DFT results

With PBEsol, we obtain for Hf1 N3 Y2 [P-3m1] a V/N of 13.1 A^3/atom. In the lab, SiO2 (P3221) shows a volume of 12.55 Å³/atom (diffraction). With HISS, we obtain for silica (SiO2) [Ibam] a V/N of 13.5 A^3/atom.